| Crystal | Space group | System | Theory | Remark | Atomic volume [Å3/atom] | experiment |
|---|---|---|---|---|---|---|
| PbZnSnTe₃ | Imm2 | - | r²SCAN | - | 30.4 | - |
| Sc₂CuGa | P4/mmm | - | SG4 | - | 17.6 | - |
| Y₂RuTe | R3̄m | - | r²SCAN | - | 26.2 | - |
| ordered Ga₀.₇₅Al₀.₂₅Sb₀.₅As₀.₅ | Amm2 | - | MACE-MPA-0 (machine-learned potential) | - | 26.6 | - |
| Al4Te3SeAt4 | P1 | - | r2SCAN+D3(BJ) | - | 37.0 | - |
| SnSe₂ | C222₁ | - | SevenNet-l3i5+D3(BJ) (machine-learned potential) | - | 34.2 | SnSe2 (P-3m1): volume 25.73 Å³/atom (diffraction) |
| Fr₅HBr₄ | I4/m | - | GGA-PBEsol | - | 46.5 | - |
| In₂GaAl₃As₆ | P31m | - | GGA-PBEsol | - | 24.4 | - |
| MgHgSe2 | I-42d | -2% uniaxial strain along [001] | r²SCAN | - | 27.7 | - |
| ordered Sn₀.₅Ge₀.₅Se₀.₅Te₀.₅ | P4mm | - | WC | - | 27.6 | - |
| ordered Si₀.₅Ge₀.₅ | R3̄m | - | DFT-LDA | - | 20.9 | - |
| CaMg2La | Fm-3m | - | HSE | - | 31.6 | - |
| ordered ZnS₀.₂₅Se₀.₅Te₀.₂₅ | I4̄2m | -2% uniaxial strain along [001] | r2SCAN+rVV10+SOC | - | 22.8 | - |
| Al5P2AsN2 | I-4m2 | - | vdW-DF3-opt1 | - | 16.2 | - |
| HfSn₂S₂Se₄ | P3m1 | - | r2SCAN+rVV10 | - | 24.8 | - |
| TiSn3O8 | C222 | - | rigid-ion Morse (force field) | - | 12.8 | - |
| Mg₂Rh₂P | P4/mbm | - | HSEsol | - | 15.3 | - |
| SrCdF4 | I41/a | - | PET-MAD-S 1.6+D3(BJ) (machine-learned potential) | doubtful | 14.4 | - |
| HfNi5 | F-43m | - | HSE | - | 12.4 | - |
| Sn₂HgO₂Cl₂ | C2/m | - | rVV10 | - | 21.9 | - |
| LaCuGaAl₂ | Imm2 | - | GGA-PBEsol | - | 18.9 | - |
| ordered Sn₀.₅Ge₀.₅S₀.₂₅Se₀.₇₅ | R3m | +1.5% uniaxial strain along [11-20] | HSE | - | 25.0 | - |
| RbMgZnBO₃Br₂ | R3 | - | LDA+U | - | 22.1 | - |
| Sn3Sb2Se6 | P-31m | - | DFT-LDA | - | 27.3 | - |
| TaAs₂ | P4/nmm | - | r2SCAN+SOC | - | 17.7 | - |
| Ba2Au3Ga | Pmm2 | - | BEEF-vdW | - | 29.7 | - |
| NaLuO₂ | P6₃/mmc | at 2 GPa | SCAN | - | 12.9 | - |
| HfNbTiN₃ | P312 | - | GGA-PBEsol | - | 10.8 | - |
| Co₂NbSi₃ | P4̄m2 | - | PET-OMat-S (machine-learned potential) | - | 14.1 | - |
| ordered Hf₀.₅Ti₀.₅V₂ | F4̄3m | - | GGA-PBEsol | - | 15.0 | - |
| CdScAsSe | R3m | - | PET-OMat-S (machine-learned potential) | - | 29.3 | - |
| ordered Cd₀.₂Zn₀.₈Se₀.₈Te₀.₂ | Cm | - | MACE-MPA-0 (machine-learned potential) | - | 26.1 | - |